CdBeS2 [I-42d], temperature: 300
functional: Boltzmann equation in the hybrid HSE06
average lattice thermal conductivity at 300 K (HSE06): 9.55 W/(m K)
κ_L along the lowest-κ direction at 300 K (HSE06, BTE): 7.88 W/(m K)
ratio of maximum to minimum directional lattice thermal conductivity at 300 K from the Boltzmann transport equation with HSE06: 1.32
mean ratio of phonon linewidth to phonon frequency at 300 K from the Boltzmann equation with HSE06 force constants: 1.18 %
relative weight of the Wigner coherence term in κ_lat at 300 K (BTE with the HSE06 hybrid functional): 1.36 %

LuZn3N3 [P63/mmc]
functional: r2SCAN's bands fitted to HSE06's (with spin-orbit coupling)
HSE06+SOC band gap of the bands used: 1.68 eV

Nd3GaTe2 [C2/m], temperature: 300, mass of: Nd, mass: 45.0
functional: Boltzmann equation in r2SCAN, with Nd's mass set to 45
remark: without scattering by electrons; metallic, and in good metals electrons carry most of the heat; the lattice part leaves out scattering by electrons, so may be too high
b-axis lattice thermal conductivity at 300 K (BTE, r2SCAN) with the atomic mass of one element changed: 9.24 W/(m K)
r²SCAN Boltzmann transport lattice thermal conductivity κ_lat along c at 300 K with an artificial mass for one element: 10.17 W/(m K)

mitrofanovite Pt3Te4
functional: optB86b-vdW
average volume per atom: 24 Å³/atom
expt.: volume 23.21 Å³/atom (diffraction)

RhPt3 [I4/mmm]
functional: OFR2
total magnetic moment per atom: 0.0 μB per atom

Rb2InAlF6 [Fm-3m], (110) face
functional: DFT-r2SCAN
surface formation energy: 0.2 J/m2

Y2MnFeO6 [P21/c]
functional: r2SCAN+U
mass per unit volume: 5.64 g/cm³
energy above the lowest-energy combination of other phases: 8 meV/atom

Cu2AlS3 [Cc]
functional: r2SCAN+rVV10
Λ_50 at 300 K (phonon BTE, r2SCAN): 193.1 nm
r2SCAN BTE 4ph share of heat-carrying phonon scattering at T = 300 K: 13.2 %

rock salt TiC
functional: DFT-r2SCAN
electrical resistivity of a square nanowire 8 nm wide at 300 K (r2SCAN, with any SOC correction): 31.8 μΩ-cm
electron Drude lifetime τ_D at T = 300 K from r2SCAN, with spin–orbit correction if any: 28.7 fs
ρ_ph(77 K) from Ziman's formula (r2SCAN, with any SOC correction): 0.40 μΩ-cm
r2SCAN plasma energy including any spin-orbit correction: 3.82 eV
r2SCAN phonon-limited temperature coefficient of resistivity α at 300 K with any correction for spin-orbit coupling: 0.557 % per K
maximum-to-minimum directional resistivity ratio from r2SCAN with any spin-orbit coupling correction: 1.00

MgBe2Te3 [Cc]
functional: Boltzmann equation in r2SCAN+rVV10
ratio of coherence conductivity κ_c to total lattice thermal conductivity κ_L at 300 K (BTE with the r2SCAN functional): 1.00 %
κ_L,max/κ_L,min at 300 K (r2SCAN, BTE): 1.09
lowest directional κ_L at 300 K (r2SCAN, phonon BTE): 14.66 W/(m K)
r2SCAN BTE mode-averaged phonon linewidth normalized by frequency at 300 K: 0.50 %
average lattice thermal conductivity at 300 K (r2SCAN+rVV10): 15.46 W/(m K)

ordered Sn0.25Si0.75O2 [Immm]
functional: DFT-r2SCAN
formation energy from the elements: -2.5 eV/atom

Ca4RuO6 [R-3c]
functional: DFT-r2SCAN
Λ_50 at 300 K (phonon BTE, r2SCAN): 22.1 nm
r2SCAN BTE 4ph share of heat-carrying phonon scattering at T = 300 K: 7.0 %